Computed values

| compound | symmetry | case | method | remark | result | expt. |
|---|---|---|---|---|---|---|
| orthorhombic CaIrInGa$_2$Al | Pmma | - | GGA-PBEsol | without LO-TO splitting | highest optical phonon frequency at Γ 448 cm^-1 | - |
| trigonal ScInW$_2$O$_8$ | P$\bar{3}$m1 | - | LDA | - | K$_0$ 47 GPa | - |
| orthorhombic Mn$_4$Ga$_4$Al$_3$In | Imm2 | - | GGA-PBEsol | - | magnetization M 0.4 μ_B/atom | - |
| Mg4La6BC | C2/m | - | GGA-PBEsol | - | volume per atom 28 Å3/atom | - |
| tetragonal Au$_2$In$_3$Sn | P$\bar{4}$m2 | neutral In$_{\mathrm{Au}}$ center, supercell size: 24 atoms, reference: pure elements | r²SCAN+rVV10 | doubtful: it includes the strain energy of another functional's geometry | formation enthalpy 1.0 eV | - |
| C11b Ti$_2$Pd | - | Mg$_{\mathrm{Pd}}$ center, substitution level 1/9 | r²SCAN | - | a-axis length 3.080 angstrom; unit-cell edge length c 10.21 angstrom; average of the 8 shortest interatomic distances from the doping site 2.792 angstrom; ΔV/V (per-atom volumes) 1.303 % | - |
| Nb2O3 | R-3 | (10-11) surface, 12.5 Å film | vdW-DF3-opt2 | - | E$_{vac}$ − E$_{CBM}$ 4.3 eV | - |
| (110)-oriented cubic Mn$_2$FeGa surface | - | thickness t = 4.0 Å | BEEF-vdW | - | vacuum work function 4.6 eV | - |
| GdSI | Pmmn | sheet, 2 layers | HSEsol | - | hole eff. mass (directional harmonic avg.) 0.406 m_0; largest local spin magnetic moment μ$_{spin}$ 7.017 μB | - |
| rhombohedral HfSnS$_2$ | R$\bar{3}$m | neutral V$_{\mathrm{S}}$ center, supercell size: 36 atoms, reference: pure elements | AM05 | doubtful: it includes the strain energy of another functional's geometry | formation enthalpy 3.7 eV | - |
| (11$\bar{2}$0)-oriented rhombohedral HgGa$_4$Sb$_4$Te surface | R3m | thickness t = 8.7 Å | r²SCAN | - | E$_{vac}$ − E$_{CBM}$ 4.0 eV | - |
| (100)-oriented tetragonal FeCoNi$_3$ surface | I4mm | thickness t = 7.4 Å | GGA-PBEsol | - | magnetization M 1.3 μ_B/atom | - |
| (10$\bar{1}$0)-oriented rhombohedral Cu$_2$Sb$_3$ surface | R$\bar{3}$c | thickness t = 8.1 Å | GGA-PBEsol | doubtful: the cells may differ in a second way, such as a distortion that only some of them made, so their differences needn't come from the stated change | vacuum work function 4.5 eV | - |
| NpAl3 | Pm-3m | - | GGA-PBEsol | - | a-axis length 4.205 angstrom | a = 4.262 Å (X-ray diffraction) |
| triclinic Ca$_5$Ge$_3$O$_{11}$ | P$\bar{1}$ | Ga$_{\mathrm{Ge}}$ center (site 2 of 3), substitution level 1/6 | GGA-PBEsol | - | net spin magnetization integrated over the cell 1 μB; largest local spin magnetic moment μ$_{spin}$ 0.281 μB | - |
| (001)-oriented pyrite-type SiN$_2$ surface | - | thickness t = 8.9 Å | non-SCC DFTB (tight binding) | - | E$_{surf}$ -1.1 J/m2 | - |
| (110)-oriented tetragonal Ca$_2$AuGa surface | P4/mmm | thickness t = 7.6 Å | GGA-PBEsol | - | vacuum work function 3.3 eV | - |
| orthorhombic Mg$_5$Rh$_6$Sn | Cmmm | - | MACE-MPA-0 (machine-learned potential) | - | E$_{form}$ -0.6 eV atom⁻¹ | - |
| cubic Cu$_3$In$_7$ | Im$\bar{3}$m | - | SOGGA | - | density of states N(E) averaged over approximately E$_F$ ± 0.4 eV 0.399 states/eV per atom | - |
| cubic Nb$_6$WRh | Pm$\bar{3}$ | Mn$_{\mathrm{W}}$ center, substitution level 1/4 | r²SCAN | - | density of states N(E) averaged over approximately E$_F$ ± 0.4 eV 0.923 states/eV per atom | - |
| (110)-oriented B2 NpTe surface | - | thickness t = 15.7 Å | MVS | - | magnetization M 2.4 μ_B/atom | - |
| (110)-oriented cubic VRuCoGa surface | F$\bar{4}$3m | thickness t = 8.2 Å | WC | - | vacuum work function 4.6 eV | - |
| MgHgTe2 | I-42d | - | PET-OMAD-S (machine-learned potential) | - | elastic modulus C$_{44}$ 12.96 GPa; Poisson's ratio (Hill) 0.397; longitudinal acoustic velocity (polycrystalline average) 2.859 km/s; transverse wave speed c$_T$ in a polycrystalline solid 1.182 km/s; Debye temperature from elastic wave velocities 123.0 K | - |
| monoclinic Zr$_6$N | C2/m | P$_{\mathrm{N}}$ center, substitution level 1/4 | r²SCAN+SOC | - | density of states N(E) averaged over approximately E$_F$ ± 0.4 eV 0.855 states/eV per atom | - |